First-principles data

At the DD-r2SCANH level, Ca3Al2P4 (C2/c) shows a theoretical band gap of 2.2 eV.
According to r2SCAN, the trigonal Ba2(CN2)F2(01-11) surface (P-3m1, trigonal) has a surface energy of 0.3 J/m2.
At the r2SCAN level, a neutral Si vacancy in β-Sr2SiO4 (P21/c) shows a change of the net moment by a vacancy of 0.00 μB.
At the r2SCANh level, triclinic Cd7GeSi8As4P12 (P1, triclinic) (no spin) shows a density of 4.19 g/cm³.
At the r2SCAN level, Nd6P4Te (Cmcm) shows a shear modulus of 37 GPa and a Young's modulus of 93 GPa.
At the r2SCAN+rVV10 level, tetragonal Sm16Zn7GaSb32 (I-42m, tetragonal) shows an energy of formation of -0.9 eV/atom.
At the r2SCAN level, YNi2Si2 (I4/mmm) shows a volume of 15 Å³/atom. Experimentally, YNi2Si2 (I4/mmm) has a volume of 14.97 Å³/atom (diffraction).
At the r2SCAN level, the CaFe2O4-type strontium yttrium oxide(100) surface shows a surface energy of 1.2 J/m2.
According to PBEsol, W (Pm-3n) has a density of 19.16 g/cm³, an energy above competing phases of 96 meV/atom and a states at Fermi level of 0.34 per eV per atom. Measurements on W (Pm-3n) find a density of 19.1 g/cm³ (β (A15, Cr3Si type), pycnometric).
According to r2SCAN+rVV10, orthorhombic Ca2AuN (Cmcm, orthorhombic) has a density of 6.25 g/cm³, an energy above competing phases of -41 meV/atom, a cohesive energy of 4.19 eV/atom and a states at Fermi level of 0.08 per eV per atom.
According to r2SCAN+rVV10, orthorhombic Li2MgCl4 (Imma, orthorhombic) has a net moment of 0.0 μB/atom.
At the PBEsol level, orthorhombic BiCd2O2(AsO4) (Cmc21, orthorhombic) shows an energy of formation of -1.3 eV/atom.
According to r2SCAN, the (110) surface plane of η-phase (Nb3Ni2Si) (remark: on the Ni side of (110), O next to Nb, H to Nb and Ni) has an energy of H2O's fragments side by side in r2SCAN of -3.30 eV.
At the G0W0 with the Bethe-Salpeter equation (from r2SCAN) level, K2HfF6 (Fm-3m) shows a theoretical optical gap by G0W0 and the Bethe-Salpeter equation of 9.53 eV, an energy of the lowest direct exciton by G0W0 and the Bethe-Salpeter equation of 9.53 eV and a theoretical binding energy of the exciton that the optical gap counts of 2.18 eV.
According to r2SCAN+rVV10, monoclinic OsGa15Si8Te8 (C2, monoclinic) has an energy of formation of -0.1 eV/atom.
At the r2SCAN level, the cubic Hf8N7(100) surface (Fm-3m, cubic) shows a surface energy of 1.7 J/m2.
At the RPBE level, the monoclinic NdCu2Sn2(40-1) surface (C2/m, monoclinic) shows an adsorption energy of H by RPBE of 0.34 eV, an adsorption energy of S by RPBE of -1.17 eV and an adsorption energy of H less that of S by RPBE of 1.51 eV.
At the r2SCAN+rVV10 level, orthorhombic Na4(AsO4)(OH) (Pnma, orthorhombic) shows a net moment of 0.0 μB/atom.
At the r2SCAN+U level, the orthorhombic Gd2Ni2O5(010) surface (Ima2, orthorhombic) shows an ionization energy of 5.4 eV.
At the r2SCAN+rVV10 level, double perovskite NaLa2TaO6 shows a density of 7.01 g/cm³, an energy above competing phases of -8 meV/atom and a cohesive energy of 6.89 eV/atom.
At the r2SCAN+rVV10 level, the tetragonal In5Bi2Te(110) surface (I4/mcm, tetragonal) shows a surface energy of 0.4 J/m2.
According to r2SCAN+rVV10, monoclinic P4O3S6 (P21/m, monoclinic) has a density of 2.22 g/cm³, an energy above competing phases of 12 meV/atom and a cohesive energy of 4.00 eV/atom. As measured, it has a density of 2.13 g/cm³ (monoclinic).
According to r2SCAN, helium at an interstitial site (He_i) in hexagonal Ni7B3 (P63mc, hexagonal) has a binding energy of one added He atom of -4.21 eV, a volume that one added He atom takes up of 7.7 Å³ and a change of the cell's net moment with one He atom added of 0.00 μB.
At the r2SCAN level, monoclinic NaCu3Sb2 (C2/m, monoclinic) shows an energy of formation of -0.1 eV/atom.
At the r2SCAN+rVV10, against HSE06's band edges level, an antimony atom occupying a tellurium lattice site (SbTe) in hexagonal K6CdTe4 (P63mc, hexagonal) shows a defect's deepest level, from the nearer band edge of 1.16 eV, a defect's donor level, below the conduction-band bottom of 1.62 eV and a dopant acceptor level above the valence-band top of 1.22 eV.
At the a fit to the RPA's screening (on r2SCAN's bands) level, Cs2HfW3O12 (R-3m) shows an inverse range of the screening of 1.29 Å⁻¹.
According to the study of doping limits (r2SCAN+rVV10, against HSE06's band edges), tetragonal AgCuHgSnTe4 (I-4, tetragonal) has a n-type doping limit below the conduction-band bottom of -0.09 eV and a p-type doping limit above the valence-band top of 0.02 eV.
At the HSE06 level, (NO2)AsF6 (C2/m) shows a theoretical band gap of 6.0 eV.
At the r2SCAN level, a neutral O vacancy in Ti4SnO10 (P-421m) shows a change of the net moment by a vacancy of 0.00 μB.
At the r2SCAN level, the tetragonal DyPaO4(111) surface (I41/amd, tetragonal) shows a surface energy of 1.1 J/m2.
At the r2SCAN+U level, DyCr(BO3)2 (R-3) shows an energy of formation of -3.0 eV/atom.
At the r2SCAN level, ThRh2In (P63/mmc) shows a bulk modulus of 139 GPa.